cubic BiFePb2O6 (Fm-3m) was studied in MS-B86bl, where its DOS near E_F (about ±0.2 eV) equals 0.119 states/eV per atom, its electron spin polarization in an energy window around E_F equals -73.67 % and its largest on-site spin moment equals 2.549 μB.

infinite-layer CuSrO2 (P4/mmm) was studied in OFR2, where its V/N equals 13.1 A^3/atom.

hexagonal Al3Ti4 (P6/mmm) (+1% uniaxial strain along [11-20]) was studied in EAM (force field) (remark: doubtful: it relaxed to a cell whose proportions differ from the given one's by over 8%), where its V/N equals 16.8 A^3/atom.

Within Stillinger-Weber (force field), trigonal ordered Hg0.25Zn0.75S0.75Se0.25 (P3m1) is found to have a stiffness matrix element C44 of 24.18 GPa, a Hill-averaged Poisson ratio of 0.355, a longitudinal acoustic velocity (polycrystalline average) of 4.522 km s⁻¹, a polycrystalline shear wave velocity of 2.146 km s⁻¹ and a Debye temperature from elastic constants of 257.8 K.

Sc2C3N6 (R-3c) (at 5 GPa) was studied in DFT (PBEsol), where its V/N equals 12.5 A^3/atom.

Within r2SCAN meta-GGA, trigonal CoMgK2H6 (P-3m1) (at 7.5 GPa) is found to have a DOS near E_F (about ±0.2 eV) of 0.287 states/eV per atom.

Measurements on Sn (Fd-3m) find a C11 of 69 GPa (semiconducting form), a C12 of 29.3 GPa (inelastic neutron scattering) and a C44 of 36 GPa (gray tin (α), single crystal). Measurements on Sn (β (tetragonal), I41/amd) find a Young's modulus of 44 GPa. Measurements on Sn (β, I41/amd) find a shear modulus of 18.4 GPa (293 K). Within r2SCAN meta-GGA, α-tin is found to have a DOS near E_F (about ±0.2 eV) of 0.030 states/eV per atom, a G_H of 25.10 GPa, an aggregate Young's modulus Y (VRH) of 61.60 GPa, a stiffness matrix element C11 of 61.30 GPa, a stiffness matrix element C12 of 25.75 GPa and a stiffness matrix element C44 of 31.63 GPa.

Within r2SCAN meta-GGA, zinc blende magnesium telluride (-4.5% uniaxial strain along [111], other dimensions held) is found to have a 50th-percentile optical transition energy of 5.648 eV, a strain energy E_s of 13.90 meV atom⁻¹ and a uniaxial stress σ (positive in tension) of -2.961 GPa.

Within DFT-LDA, PtZr (Pm-3m) is found to have a DOS near E_F (about ±0.2 eV) of 1.049 states/eV per atom and an avg. Fermi velocity v_F of 5.420 10⁵ m/s.

Within HSE06 hybrid DFT, monoclinic Be3Cd5S7Te (Cm) is found to have a computed bandgap of 2.36 eV.

monoclinic C7H8Se (P21) (at 2 GPa) was studied in rVV10, where its V/N equals 9.3 A^3/atom.

Within HSE06 hybrid DFT, tetragonal Li2Ba2STeF2 (P4mm) is found to have a computed bandgap of 3.54 eV.